Computed values

| formula | space group | system | measured | theory | remark | result |
|---|---|---|---|---|---|---|
| intermetallic TaIr2Co | Amm2 | using the MoIr2Co cell parameters | - | r2SCAN | - | mean nearest-neighbor separation 2.634 Å; mean bond length between the Ta site and its 12 nearest neighbours 2.695 Å |
| intermetallic Cr2Ru3Al | P4/mmm | - | - | SevenNet-0 (machine-learned potential) | - | E_f -0.25 eV per atom |
| intermetallic TiMoRuCo3 | R3m | - | - | r2SCAN | - | average DOS within approximately ±0.2 eV of the Fermi level 1.528 states/eV per atom |
| strontium nickel oxide SrNi2O6 | P-31m | - | - | TM | - | volume 12.3 Å3/atom |
| CdSiN2 | I-42d | +2.4% isotropic strain within the (001) plane | - | HSE06 | - | calculated lowest direct bandgap 3.541 eV; hole effective mass (harmonic mean over directions) 1.286 m_e; ΔE vs. the undeformed cell 8.713 meV atom⁻¹; half-trace of the in-plane stress tensor (compression negative) 4.911 GPa |
| L10 NiMn | - | using the RuMn cell parameters | - | WC | - | magnetic moment per atom 0.00 μB per atom |
| barium scandium oxide Ba2Sc2O5 | P4/mmm | under 9 GPa pressure | - | revPBE0 | - | calculated lowest direct bandgap 3.888 eV |
| Ru2CuAl3 | P4/mmm | - | - | PBEsol | - | E_f -0.57 eV per atom |
| MgZn7S4Se4 | P3m1 | - | - | r2SCAN | - | unit cell dimension a 3.930 Å; length of lattice vector c 25.79 Å; ρ 4.457 g/cm³; mean nearest-neighbor separation 2.377 Å |
| intermetallic Ti4Al3 | P6/mmm | - | - | EAM (force field) | doubtful: it relaxed to a cell whose proportions differ from the given one's by over 8% | lowest optical phonon frequency at Γ (imaginary shown as negative) 141.6 1/cm |
| Pb4SiC5 | R3m | - | - | r2SCAN+rVV10 | - | E_f 1.61 eV per atom |
| Y3RuSn3Ge2 | P-62m | - | - | PBEsol | - | lowest optical phonon frequency at Γ (imaginary shown as negative) 86.16 1/cm |
| intermetallic Fe2CoPt2Ni3 | Pmmm | ε_[100] = -1.5%, uniaxial | - | MACE-MPA-0 (machine-learned potential) | - | volume 12.5 Å3/atom |
| hafnium titanium germanide HfTiGe | P4/nmm | - | - | r2SCAN | - | ρ 9.393 g/cm³; mean nearest-neighbor separation 2.720 Å; unit cell dimension a 3.794 Å; length of lattice vector c 7.344 Å; mean bond length between the Ge site and its 9 nearest neighbours 2.744 Å |
| C4F12O5Sb2 | C2/c | under 4 GPa pressure | - | HSE06+D3(BJ) | - | lowest optical phonon frequency at Γ (imaginary shown as negative) 38.61 1/cm |
| rubidium cesium oxide RbCsO6 | Cmmm | - | - | r2SCAN | - | ρ 3.313 g/cm³; mean nearest-neighbor separation 1.721 Å; unit cell dimension a 5.833 Å; lattice constant b 8.297 Å; length of lattice vector c 6.511 Å; mean bond length between the Cs site and its 14 nearest neighbours 3.188 Å |
| zirconium molybdenum nitride Zr4MoN5 | R-3m | - | - | BEEF-vdW | - | average DOS within approximately ±0.2 eV of the Fermi level 0.481 states/eV per atom |
| Ag2FeCuP2O8 | P-4 | ε_[001] = +1.5%, uniaxial | - | r2SCAN+rVV10 | - | maximum local spin moment 3.624 μB |
| Be2Mg3SSe4 | I-4m2 | - | - | PBEsol | - | ρ 3.405 g/cm³; mean nearest-neighbor separation 2.381 Å; unit cell dimension a 3.858 Å; length of lattice vector c 28.76 Å; mean bond length between the Mg site and its 4 nearest neighbours 2.530 Å |
| orthorhombic tridymite (SiO2) | C222_1 | (010)-plane biaxial strain: +2.4%, cell clamped out of plane | - | MACE-MPA-0 (machine-learned potential) | - | ΔE vs. the undeformed cell 2.992 meV atom⁻¹; half-trace of the in-plane stress tensor (compression negative) 1.040 GPa |
| intermetallic CdIn7 | Fm-3m | - | - | BLYP | doubtful | average DOS within approximately ±0.2 eV of the Fermi level 0.534 states/eV per atom |
| intermetallic LaCoIn5 | P4/mmm | - | - | revTPSS | - | average DOS within approximately ±0.2 eV of the Fermi level 0.402 states/eV per atom |
| intermetallic Fe3Pt | P2/m | - | Fe3Pt (ordered fcc, Pm-3m): ordered moment 2.7 μB (for Fe) | MVS | - | average DOS within approximately ±0.2 eV of the Fermi level 0.612 states/eV per atom; mean Fermi velocity ⟨v_F⟩ 4.324 10⁵ m/s; spin polarization near the Fermi level -57.49 %; maximum local spin moment 2.996 μB |
| nickel silicide NiSi | Pmmn | applied [100]–[001] shear of +1.2% | unstrained NiSi (Pnma): band gap 0 eV (a metal, no gap) | HSE06 | - | calculated band gap 0.00 eV |
| ZrGeO4 | P4/nbm | (001)-plane biaxial strain: +2%, cell clamped out of plane | - | GW (G0W0 from r2SCAN) | - | calculated band gap 5.18 eV |
| C14H8ClNO2 | P2_12_12_1 | under 4.5 GPa pressure | - | rVV10 | - | lowest optical phonon frequency at Γ (imaginary shown as negative) 34.55 1/cm |
| intermetallic Zr2ScFe2Cu | I4mm | +1.2% isotropic strain within the (110) plane | - | GAM | - | calculated band gap 0.00 eV |
| C10H6B2F4N4 | C2/m | under 6 GPa pressure | C10H6B2F4N4 (C2/m) at ambient pressure: volume 11.02 Å³/atom (295 K, diffraction) | rVV10 | - | volume 8.6 Å3/atom |
| C15 KBi2 | - | - | - | LDA | doubtful: the k-mesh, or the interpolation on it, may be too coarse | average DOS within approximately ±0.2 eV of the Fermi level 0.301 states/eV per atom |
| PdAuSn6 | R-3 | - | - | optPBE-vdW | doubtful: it includes the strain energy of another functional's geometry | E_f -0.10 eV per atom |
| scandium lanthanum aluminum oxide ScLaAl2O6 | P-3m1 | - | - | SevenNet-l3i5+D3(BJ) (machine-learned potential) | - | E_f -3.19 eV per atom |
| copper silicide Cu8Si | I4/mmm | - | - | PET-OMAD-S (machine-learned potential) | without LO-TO splitting | top zone-centre optical mode 269 1/cm |